Simulation summary

Q: What does BEEF-vdW give for D022 Al3Ta in I4/mmm?
A: The cell volume per atom is 15.9 A^3/atom.
As measured, Al3Ta (I4/mmm) has a volume of 15.75 Å³/atom (293 K, diffraction).